Crystal  Symmetry  Case  Method  Remark  Result  expt.
Ga4TeSeS2  P3m1, no. 156  -  SevenNet-l3i5+D3(BJ) (machine-learned potential)  without LO-TO splitting  highest phonon wavenumber at q = 0 (without LO–TO splitting) 296 cm-1  -
Cd2AgAl  F-43m, no. 216  -  rev-vdW-DF2  -  mean atomic volume 20.0 Å3/atom  -
cubic antiperovskite Mn3ZnC  -  without spin polarization  TPSS  doubtful: it includes the strain energy of another functional's geometry  ΔE vs. FM start 286.1 meV per Mn atom  -
Mg5ZnO6  C2/m, no. 12  +1% biaxial strain parallel to (001)  PET-MAD-S 1.6 (machine-learned potential)  -  mean atomic volume 9.5 Å3/atom  -
TaWMo3P5  P3m1  -  GGA-PBEsol  -  formation energy -0.75 eV/atom  -
Ga2TeS  P4/mmm, no. 123  pressurized to 1 GPa  GGA-PBEsol  -  mean atomic volume 20.9 Å3/atom  -
cubic tungstia  -  +1% uniaxial deformation along [001]  GW (G0W0@LDA)  -  calculated bandgap 1.17 eV  unstrained WO3 (P21/c): band gap 2.7 eV
BC2P  Pmm2, no. 25  -  SevenNet-l3i5 (machine-learned potential)  doubtful: it relaxed to a cell whose proportions differ from the given one's by over 8%  Hill shear modulus 156.5 GPa; VRH-averaged elastic modulus E 376.3 GPa; νH 0.202; Vickers hardness HV from an empirical formula 23.63 GPa; longitudinal wave velocity of the polycrystalline aggregate 11.39 km s⁻¹; transverse sound velocity vt of the polycrystalline aggregate 6.962 km s⁻¹  -
rocksalt aluminium nitride  -  -  r2SCAN+D3(BJ)  -  mean atomic volume 8.2 Å3/atom  AlN (P63mc): volume 10.43 Å³/atom (diffraction)
CoMn  P-3m1, no. 164  -  GGA-PBEsol  doubtful  net magnetic moment μ 0.00 Bohr magnetons per atom  -
Sr3ZrTi2O9  P4/mmm, no. 123  -  GGA-PBE  -  mean atomic volume 13.2 Å3/atom  -
TiSiC2  P3m1, no. 156  -  PET-OMAD-S (machine-learned potential)  -  Hill shear modulus 79.88 GPa; VRH-averaged elastic modulus E 208.9 GPa; elastic stiffness c11 324.1 GPa; elastic stiffness c12 108.0 GPa; elastic stiffness c13 111.9 GPa; elastic stiffness c33 317.6 GPa  -
WMoO6  Pmm2  +1.5% biaxial strain in the (010) plane, other dimensions held  GGA-PBE  -  calculated bandgap 0.20 eV  -
Zr6CN3  R3  -  DFT-LDA  -  calculated bandgap 0.00 eV  -
anti-NiAs-type niobium(III) nitride  -  -  GGA-PBE  -  incompressibility 316 GPa  NbN (hexagonal epsilon-NbN, P63/mmc): bulk modulus 360 GPa (powder, synchrotron XRD in diamond-anvil cell)
SnSiO4  Cmmm, no. 65  -  SevenNet-0 (machine-learned potential)  -  mean atomic volume 10.2 Å3/atom  -